Calculated properties

When Hg6Si2O7 (C2/m) is measured, a = 11.725, b = 7.698, c = 5.967 Å (Guinier X-ray powder diffraction, on the paper's own axes). When unstrained Hg6Si2O7 (edgarbaileyite, C2/m) is measured, the density is 9.11 g/cm³ (calculated from cell data, X-ray cell). We ran PBE+D3(BJ) on Hg6Si2O7 (C2/m) (-0.8% uniaxial strain along [100]) and found that its cell length a is 11.84 Å, its b-axis length is 7.640 Å, its lattice constant c is 6.105 Å, its theoretical density is 8.815 g/cm³, its average nearest-neighbor distance ⟨dNN⟩ is 1.854 Å and its d_min(Si–first shell) is 1.626 Å.

Experiment gives unstrained Tl2SiF6 (Fm-3m) a refractive index of 1.546 (powder, at 589 nm, grain immersion in white light). We ran DFT-PBEsol on thallium(I) hexafluorosilicate (No. 225) ((111) biaxial strain, ε∥ = -3%, ε⊥ = 0) and found that its lowest optical-branch frequency at the BZ center (negative for an imaginary mode) is 49.62 cm^-1, its relative permittivity εr (electronic contribution, averaged over directions) is 2.772, its long-wavelength index of refraction (isotropic average) is 1.665 and its birefringence (ne − no) is -0.001.